First-principles data

formula & symmetry & system & functional & remark & cell volume per atom [A^3/atom] & observed \\
\hline
tetragonal Sr$_{2}$HfTiO$_{6}$ & P4/mmm, No. 123 & - & GGA-PBE & - & 13.2 & - \\
rhombohedral Li$_{2}$MnV$_{3}$O$_{8}$ & R3m, No. 160 & - & GGA-PBE & - & 10.3 & - \\
monoclinic In$_{5}$Al$_{3}$P$_{7}$As & Cm, No. 8 & (001)-plane biaxial strain: +3% & GFN1-xTB (tight binding) & - & 24.8 & - \\
trigonal InGa$_{3}$S$_{4}$ & P3m1, No. 156 & - & PBE+D4 & - & 22.3 & - \\
wurtzite zinc monosulfide & P6$_{3}$mc, No. 186 & - & PET-OMAD-S (machine-learned potential) & - & 19.2 & volume 19.81 Å³/atom (diffraction) \\
trigonal WAlN$_{2}$ & P3m1, No. 156 & (0001)-plane biaxial strain: +1.2% & AM05 & - & 11.2 & - \\
α-elemental magnesium & - & (11$\bar{2}$0)-plane biaxial strain: -2.4% & GGA-PBEsol & - & 21.9 & unstrained Mg (P63/mmc): volume 23.24 Å³/atom (diffraction) \\
orthorhombic AuNi$_{3}$Sn$_{4}$ & Pmma, No. 51 & - & vdW-DF-cx & - & 18.5 & - \\
orthorhombic Co$_{3}$NiSi$_{8}$ & Cmmm, No. 65 & (001)-plane biaxial strain: -4.5% & GFN1-xTB (tight binding) & - & 13.3 & - \\
trigonal In$_{2}$Al$_{4}$NSb$_{5}$ & P3m1, No. 156 & P = 6 GPa & GGA-PBEsol & - & 25.0 & - \\
zinc-blende SiGe & - & (001)-plane biaxial strain: +1.5% & GGA-PBE & - & 22.5 & - \\
Nb2CN & P4/mmm & - & GGA-PBEsol & - & 10.7 & - \\
cubic ScAuCdAl & F$\bar{4}$3m, No. 216 & - & DFT-LDA & - & 17.6 & - \\
trigonal Al$_{3}$P$_{2}$As & P3m1, No. 156 & under uniaxial strain of -1.5% in the [1$\bar{1}$00] direction & GGA-PBE & - & 21.6 & - \\
La2ZnSiO6 & P4/mmm & - & PET-OMat-S (machine-learned potential) & - & 11.5 & - \\
tetragonal Ba$_{2}$ZrTiO$_{6}$ & P4/mmm, No. 123 & - & WC & - & 13.7 & - \\
tetragonal SrCaSn$_{2}$O$_{6}$ & I$\bar{4}$2m, No. 121 & - & MACE-MPA-0 (machine-learned potential) & - & 13.3 & - \\
rhombohedral SnSi$_{4}$C$_{3}$Ge$_{2}$ & R3m, No. 160 & P = 2 GPa & WC & - & 15.3 & - \\
rhombohedral WRe$_{3}$S$_{4}$Te$_{4}$ & R3m, No. 160 & - & GGA-PBEsol & - & 21.2 & - \\
trigonal InBNAs & P3m1, No. 156 & - & GGA-PBEsol & - & 15.0 & - \\
cubic Fe$_{4}$C & P$\bar{4}$3m, No. 215 & - & GGA-PBE & - & 11.4 & - \\
rhombohedral LiAsBr$_{4}$ & R$\bar{3}$m, No. 166 & - & rVV10 & - & 25.3 & - \\
rhombohedral magnesium metastannate (MgSnO$_{3}$) & R32, No. 155 & P = 5 GPa & PBE+D3(BJ) & - & 11.3 & - \\
monoclinic MgZnW$_{2}$O$_{8}$ & P2, No. 3 & (001)-plane biaxial strain: +2% & MACE-MPA-0 (machine-learned potential) & - & 11.9 & - \\
trigonal CoAgNi & P3m1, No. 156 & - & vdW-DF-cx & doubtful & 12.9 & - \\
rhombohedral In$_{3}$GaPAs$_{3}$ & R3m, No. 160 & under uniaxial strain of -1.5% in the [11$\bar{2}$0] direction & PW91 & - & 27.6 & - \\
monoclinic NbW$_{3}$S$_{7}$Se & Cm, No. 8 & under uniaxial strain of -2% in the [100] direction & PBE+D3(BJ) & - & 17.6 & - \\
orthorhombic YTlOSe & Pmm2, No. 25 & - & GGA-PBEsol & - & 27.8 & - \\
Si6Ge3CSn2 & P1 & +3% biaxial strain in the (010) plane & GGA-PBEsol & - & 21.3 & - \\
Ga3Al2As5 & R3m & - & r²SCAN & - & 22.8 & - \\
FeIrNi2 & Pmm2 & - & GGA-PBE & - & 12.1 & - \\
hexagonal KLiS & P6$_{3}$/mmc, No. 194 & - & PET-OMAD-S+D3(BJ) (machine-learned potential) & - & 20.8 & - \\